| Compound | Space group | System | Theory | Remark | Result | expt. |
|---|---|---|---|---|---|---|
| Mo8Co | I4/mmm, No. 139 | - | optB88-vdW | - | theoretical bandgap 0.00 eV | - |
| Y2Si2O7 | Fd-3m, No. 227 | ε = +1% along [110], all other strain components zero | HSE06 | - | theoretical minimum direct band gap 6.747 eV | - |
| Mg2Sc2Pd3Pt9 | I4/mmm | - | HSE06 | - | D(E) averaged from about 0.4 eV below to about 0.4 eV above E_F 0.647 states/eV per atom | - |
| D023 MnPd3 | - | - | GGA-PBEsol | not the ground state | average volume per atom 14.4 Å^3/atom | volume 14.83 Å³/atom (diffraction) |
| Co2Pd6Ni | Fmmm, No. 69 | +1.5% isotropic strain within the (001) plane | GGA-PBEsol | - | net magnetization 0.75 μ_B/atom | - |
| ScVTa2O8 | P2, No. 3 | - | HSE06 | - | theoretical bandgap 2.88 eV | - |
| C18H4Cl4As4S4 | P-1, No. 2 | pressure: 2 GPa | MACE-MPA-0+D3(BJ) (machine-learned potential) | - | lowest Γ-point phonon frequency excluding acoustic modes (imaginary reported as negative) 63.73 cm⁻¹ | - |
| RuIrNi3Al5 | P4mm | +3% biaxial strain in the (001) plane | GGA-PBEsol | - | D(E) averaged from about 0.2 eV below to about 0.2 eV above E_F 0.348 states/eV per atom; avg. in-plane stress (+ = tension) 6.597 GPa | - |
| Zr2AgNi3In2 | P-4m2, No. 115 | under uniaxial strain of +3% in the [001] direction | HSE06 | - | D(E) averaged from about 0.2 eV below to about 0.2 eV above E_F 0.473 states/eV per atom; strain-induced change in total energy 3.507 meV atom⁻¹; σ (uniaxial, tension positive) 2.103 GPa | - |
| SrNiSn2Ge | I4mm, No. 107 | - | HISS | - | theoretical bandgap 0.00 eV | - |
| HfTiCu | P4/nmm, No. 129 | -1.5% isotropic strain within the (110) plane | r²SCAN | - | D(E) averaged from about 0.2 eV below to about 0.2 eV above E_F 0.527 states/eV per atom; strain-induced change in total energy 4.851 meV atom⁻¹; avg. in-plane stress (+ = tension) -3.025 GPa | - |
| BaFe2Sb4O14 | C2/c, No. 15 | - | MACE-MPA-0 (machine-learned potential) | without LO-TO splitting | maximum zone-center phonon frequency (no LO-TO splitting) 756 cm⁻¹ | - |